| formula | space group | case | observed | functional | computed smallest direct gap [eV] |
|---|---|---|---|---|---|
| Ga1 S1 | R3̄m | [11̄00]–[0001] shear strain: +3.38% | Ga1 S1 (3-layer polytype, R-3m): band gap = 2.55 eV (film, room-temperature photoluminescence) | HSE06+D3(BJ) | 2.611 |